Computed values

iron rhenium fluoride FeReF7 (#12) by r2SCAN+U+rVV10 => volume per atom 13.9 Å³ per atom
niobium telluride Nb2Te (#129) by r2SCAN+rVV10 => volume per atom 21.6 Å³ per atom
Au5SbS4 (P-1) by r2SCAN+rVV10 => volume per atom 22.9 Å³ per atom
magnesium zirconium tin oxide MgZrSnO4 (#62) by r2SCAN+rVV10 => volume per atom 12.9 Å³ per atom
zirconium tin oxide ZrSn2O6 (#14) by r2SCAN+rVV10 => volume per atom 11.9 Å³ per atom
chromium silicide CrSi3 (#51) by r²SCAN => volume per atom 14.1 Å³ per atom
barium zirconium oxide Ba6Zr10O11 (#99), no spin by r²SCAN => volume per atom 21.8 Å³ per atom
Ba3Ni3As4 (C2/m) by r²SCAN => volume per atom 24.7 Å³ per atom
Sc4TcRuCdAl (P4/mmm) by r²SCAN => volume per atom 18.5 Å³ per atom
iron monoxide (FeO) (#131) by r2SCAN+U => volume per atom 12.2 Å³ per atom; vs experiment: FeO (R-3m): volume = 10.05 Å³/atom (10 K, diffraction)
Ti-V-Be compound TiVBe4 (#216) by r²SCAN => volume per atom 10.5 Å³ per atom
nickel scandium selenide NiScSe (#2) by r2SCAN+rVV10 => volume per atom 18.2 Å³ per atom
TiTa2V2C4As (P63/mmc) by GGA-PBEsol => volume per atom 11.0 Å³ per atom
Tl5PbSi3 (P21/m) by r²SCAN => volume per atom 27.0 Å³ per atom
aluminium orthophosphate (AlPO4) (#82) by r2SCAN+rVV10 => volume per atom 14.8 Å³ per atom; vs experiment: volume = 12.94 Å³/atom (diffraction)
Ba2In2SnN4 (C2/c), no spin by r²SCAN => volume per atom 19.6 Å³ per atom
titanium ruthenium oxide TiRu2O7 (#15) by r2SCAN+rVV10 => volume per atom 10.4 Å³ per atom
PaSc3OsPt3Sb4 (R3m) by r²SCAN => volume per atom 22.2 Å³ per atom
lithium strontium copper oxide LiSrCuO2 (#2) by r²SCAN => volume per atom 13.7 Å³ per atom
(O2)Al2F8 (#71) by r2SCAN+rVV10 => volume per atom 10.3 Å³ per atom
La-In compound La5In3 (#193) by r²SCAN => volume per atom 34.6 Å³ per atom
Mn-Pd-Al compound MnPdAl (#194) by r²SCAN => volume per atom 14.8 Å³ per atom
FeOBr (P3m1) by r2SCAN+U+rVV10 => volume per atom 16.7 Å³ per atom
Fe3Ni3Sb4 (C2/m) by r2SCAN+rVV10 => volume per atom 16.5 Å³ per atom